Simulation summary

Formula, Symmetry, Case, Functional, Remark, Result, measured
Ge2SnTiO6, No. 123, -, AM05, -, volume 12.2 Å³ per atom, -
YScInN3, No. 107, "under biaxial strain of +4.5% in the (110) plane, other dimensions fixed", PBE, -, electron effective mass 0.13 electron masses, -
InGaAlP3, P3m1, +2% biaxial strain in the (0001) plane, r2SCAN, -, calculated smallest direct gap 1.322 eV, -
LiAu, R-3m, -, PBEsol, -, formation energy -0.37 eV per atom, -
CrFeCuIn, No. 99, at 2 GPa, PBEsol, not the ground state, magnetic moment 1.22 μB per atom, -
PbMgSeTe, No. 160, same cell size and shape as PbCdSeTe, PBEsol, -, lowest optical phonon at the zone centre (negative if imaginary) 59.02 cm⁻¹, -
SiGe, No. 44, -, PET-OMAD-S (machine-learned potential), without LO-TO splitting, highest zone-center phonon 445 cm⁻¹, "Si0.5Ge0.5 (diamond-type random alloy, Fd-3m): highest zone-centre phonon = 490 cm⁻¹ (film, 300 K, Raman scattering)"
Rb2As3, Fmmm, -, PBE, -, formation energy -0.43 eV per atom, -
CoC2N2S2, -, "isolated sheet, uniaxial strain of +1.5% in the sheet plane, transverse to the shortest primitive vector", PBE, -, "largest spin moment on one atom 0.763 μB; energy relative to the unstrained cell 1.913 meV/atom; uniaxial stress, positive in tension 1.510 N/m", -
wurtzite InAs, No. 186, biaxially strained by -0.5% in the (0001) plane, r2SCAN, -, "energy relative to the unstrained cell 0.608 meV/atom; mean in-plane stress, positive in tension -0.636 GPa", -
TiZrN2, P-6m2, -, r2SCAN, -, density of states within about 0.2 eV of the Fermi level 0.503 states/eV per atom; mean Fermi velocity 3.184 10⁵ m/s; spin polarisation near the Fermi level 28.57 %; largest spin moment on one atom 0.501 μB, -
InAlO3, No. 161, -, WC, -, electron effective mass 0.27 electron masses, -
FeB4, No. 58, at 10 GPa, PBEsol, -, density of states within about 0.2 eV of the Fermi level 0.320 states/eV per atom, -
Y2ScInN4, No. 119, -, PBE, -, electron effective mass 0.31 electron masses, -
Ba2HfRuO6, No. 225, +1.5% strain applied along the [001] axis, r2SCAN, -, calculated band gap 0.00 eV, -
MgZnAl4O8, No. 8, -, r2SCAN, -, calculated smallest direct gap 4.087 eV, -